{"formula": "Hf3O", "sg": "R-3c", "case": "(01-12) surface", "xc": "r2SCAN+rVV10", "electron work function [eV]": 3.8}
{"formula": "Ti2ON2", "sg": "P1", "case": "Rh substitutional on Ti", "xc": "the study of a defect (r2SCAN, against HSE06's band edges)", "formation energy of the defect with the Fermi level at mid-gap, under growth conditions that favour it [eV]": 2.46}
{"formula": "Hg2AuAlSe4", "sg": "I-42m", "xc": "r2SCAN+rVV10", "net spin moment [μB per atom]": 0.0}
{"formula": "CoHf6N4", "sg": "Cmcm", "xc": "DFT (r2SCAN)", "calculated energy band gap [eV]": 0.0}
{"formula": "Zr9Mo4B", "sg": "P63/mmc", "case": "(10-10) surface", "xc": "DFT (r2SCAN)", "surface energy σ [J/m²]": 2.0}
{"formula": "Cu3Nb2O8", "sg": "P-1", "case": "(112) surface", "xc": "DFT (PBEsol)", "surface energy σ [J/m²]": 0.6}
{"formula": "TlAuO2", "sg": "R-3m", "case": "(11-20) surface", "xc": "DFT (r2SCAN)", "surface energy σ [J/m²]": 0.6}
{"formula": "Ag2MgGeTe4", "sg": "I-42m", "xc": "a search for surface states (r2SCAN)", "remark": "a narrow gap among heavy atoms, without spin-orbit coupling", "calculated extension of empty surface states into the gap from the conduction band edge [eV]": 0.00, "calculated band gap narrowing due to occupied surface states [eV]": 0.00, "calculated portion of the bandgap spanned by surface states [eV]": 0.00}
{"formula": "Nb3B2", "sg": "P4/mbm", "xc": "DFT-LDA", "atomic volume [Å³ per atom]": 12}
{"formula": "Ag2InGaTe4", "sg": "I-4", "case": "(102) surface", "xc": "DFT (r2SCAN)", "surface energy σ [J/m²]": 0.3}
{"formula": "CsCl-type ScCo", "case": "treated as non-magnetic", "xc": "DFT (r2SCAN)", "D_calc [g/cc]": 5.80, "atomisation energy per atom [eV/atom]": 4.60, "density of states at the Fermi energy [per eV per atom]": 0.364}
{"formula": "CsBaI3", "sg": "Cmcm", "xc": "hybrid DFT (HSE06)", "calculated energy band gap [eV]": 4.6}
{"formula": "In2TeSe2", "sg": "I41md", "case": "(211) surface", "xc": "r2SCAN+rVV10", "surface energy σ [J/m²]": 0.5}
{"formula": "AlTaO4 (aluminum tantalate)", "sg": "I41md", "lab value": "AlTaO4 (alumotantite, Pbcn): density 7.47 g/cm³", "xc": "DFT (r2SCAN)", "D_calc [g/cc]": 7.30, "decomposition energy ΔE_d (compound minus competing phases) [meV atom⁻¹]": 42, "atomisation energy per atom [eV/atom]": 6.99}
{"formula": "TaVC", "sg": "P3m1", "xc": "DFT (r2SCAN)", "elongation of the crystal's equilibrium form": 1, "equilibrium crystal shape (ECS) flatness": 1.03, "relative area of the most exposed facet family in the Wulff construction [%]": 71, "area-weighted mean surface energy from the Wulff construction [J/m²]": 2.72, "formation energy E_f of 5 nm NPs [eV/atom]": -0.292, "equilibrium morphology sphericity": 0.88}
{"formula": "Sc6IrO12", "sg": "R-3", "case": "neutral O vacancy, O-rich chemical potentials", "xc": "DFT (r2SCAN)", "defect formation enthalpy ΔH_f [eV]": 2.2}
{"formula": "Ag3TeS", "sg": "P21/c", "xc": "r2SCAN+rVV10", "E_form [eV/atom]": -0.1}
{"formula": "NaGe2N3", "sg": "Cmc21", "case": "(010) surface", "xc": "r2SCAN+rVV10", "surface energy σ [J/m²]": 1.7}
{"formula": "Hf2(CN2)N2", "sg": "P-3m1", "xc": "DFT (r2SCAN)", "D_calc [g/cc]": 8.22, "decomposition energy ΔE_d (compound minus competing phases) [meV atom⁻¹]": -38, "atomisation energy per atom [eV/atom]": 6.96}
{"formula": "TaS3 (tantalum trisulfide)", "sg": "C2/m", "lab value": "volume 19.46 Å³/atom (293 K, diffraction)", "xc": "r2SCAN+rVV10", "atomic volume [Å³ per atom]": 20}
{"formula": "CdIn2Br4", "sg": "Pbam", "xc": "an optimally tuned hybrid with spin-orbit coupling", "calculated energy band gap [eV]": 3.3}
{"formula": "Mg2V3O9", "sg": "Cc", "xc": "r2SCAN+U", "G [GPa]": 34, "Young's modulus [GPa]": 88}
{"formula": "Pd13B2", "sg": "P-1", "case": "(100) surface", "xc": "DFT (r2SCAN)", "surface energy σ [J/m²]": 1.7}
{"formula": "NaSn2S3", "sg": "Immm", "xc": "r2SCAN+rVV10", "E_form [eV/atom]": -0.7}